Task: estimate the vdW-DF-cx result for Re4S5Te3 [Pm].
Answer: volume 20 Å³/atom

Task: estimate the DFT-PBEsol result for gamma-TaNO (uniaxial [001] strain of -1.6%).
Answer: volume 13 Å³/atom
As measured, unstrained TaNO (C2/m) has a volume of 13.51 Å³/atom (diffraction).

Q: What does DFT (LDA) give for luzonite-type In₀.₇₅Ga₀.₂₅As [P-43m, #215]?
A: The volume is 26 Å³/atom.

Task: estimate the PET-OMat-S (machine-learned potential) result for Al [P6/mmm].
Answer: volume 17 Å³/atom
In experiments on Al (Fm-3m), the volume is 16.41 Å³/atom (diffraction).

Task: estimate the rSCAN result for TiCo2Ta [P4/mmm] (remark: not the ground state; doubtful).
Answer: volume 14 Å³/atom

Q: What does DFT-PBEsol give for ordered Hf₀.₅Zr₀.₅Si₂ [P2/c, #13]?
A: The volume is 16 Å³/atom.

Q: What does DFT-PBEsol give for In₂Cu [Fm-3m, #225] (uniaxial [001] strain of +0.8%)?
A: The volume is 21 Å³/atom.

Task: estimate the PET-OMat-S+D3(BJ) (machine-learned potential) result for Cd₄GeS₆ [Cc, #9].
Answer: volume 23 Å³/atom
Experimentally, it has a volume of 23.09 Å³/atom (diffraction).

Q: What does PET-OMAD-S (machine-learned potential) give for ordered Ga₀.₅Al₀.₅N [P3m1, #156] (ε_biax = -2% in the (0001) plane)?
A: The volume is 11 Å³/atom.

Q: What does DFT-PBE give for ordered Mg₀.₁₂₅Cd₀.₈₇₅O [Pm, #6]?
A: The volume is 17 Å³/atom.

Task: estimate the DFT-PBEsol result for InGaO₃ [Cm, #8] (uniaxial [001] strain of +1.6%).
Answer: volume 12 Å³/atom
In the lab, unstrained InGaO3 (P63/mmc) shows a volume of 11.42 Å³/atom (diffraction).

Task: estimate the PET-OMat-S (machine-learned potential) result for In₃GaAlSb₅ [P1, #1] (Cm ordered phase, 37% dissimilar pairs).
Answer: volume 34 Å³/atom

Q: What does rSCAN give for LuIn₃ [Pm-3m, #221]?
A: The volume is 24 Å³/atom.
Experiment gives it a volume of 23.59 Å³/atom (diffraction).

Q: What does DFT-PBEsol give for AgCuO₄ [Amm2, #38] (at p = 2.5 GPa)?
A: The volume is 10 Å³/atom.

Task: estimate the DFT-PBE result for Ni2AlSb [P4mm] (+1.5% biaxial strain in the (100) plane).
Answer: volume 15 Å³/atom

Q: What does DFT-PBEsol give for KFeTe2 [C2/c]?
A: The volume is 31 Å³/atom.